Calculated properties

With PBE+D3(BJ), we obtain for MoSSe (P3m1) a theoretical VBM–CBM gap of 0.52 eV. Experiment gives MoSSe (P3m1) an optical gap of 1.68 eV (film, 1 layer, photoluminescence).
Calculations on Os4GeSi3 (R3) ((11-20) biaxial strain, ε_∥ = +3%, ε_⊥ = 0) with PBEsol yield a theoretical VBM–CBM gap of 0.31 eV.